First-principles data

formula	symmetry	system	theory	remark	result	experiment
zinc-blende ZnSe	-	2 GPa	N12-SX	-	calculated minimum direct band gap 2.614 eV	ZnSe (F-43m) at ambient pressure: band gap 2.8 eV (0 K)
ottemannite Sn2S3	Pnma	-0.5% biaxial strain in the (001) plane	LDA	-	volume 22.0 A^3/atom	unstrained Sn2S3 (Pnma): volume 23.28 Å³/atom (diffraction)
Na2MgI4	I4/mmm	-	TASK	-	average electron effective mass 0.55 mₑ	-
TiMo2	Cmme	-	PBEsol	without LO-TO splitting	highest phonon wavenumber at q = 0 (without LO–TO splitting) 245 cm^-1	-
SrCaSc2Sb2O2	Pmm2	-	MACE-MPA-0 (machine-learned potential)	without LO-TO splitting	highest phonon wavenumber at q = 0 (without LO–TO splitting) 440 cm^-1	-
B4NAs2Sb	I-42m	0.5 GPa	PBEsol	-	static k value 12.4	-
Ti2CGe MAX phase	P63/mmc	+1.5% biaxial strain in the (10-10) plane	r2SCAN	-	EPC constant λ 0.392; electron mean free path at room temperature 6.786 nm	-
Na2AuBr	Fm-3m	-	PET-MAD-S 1.6 (machine-learned potential)	-	Hill shear modulus 11.92 GPa; Hill-averaged Young's modulus 30.39 GPa; stiffness matrix element C11 59.02 GPa; stiffness matrix element C12 4.29 GPa; stiffness matrix element C44 6.30 GPa; ν_H 0.275	-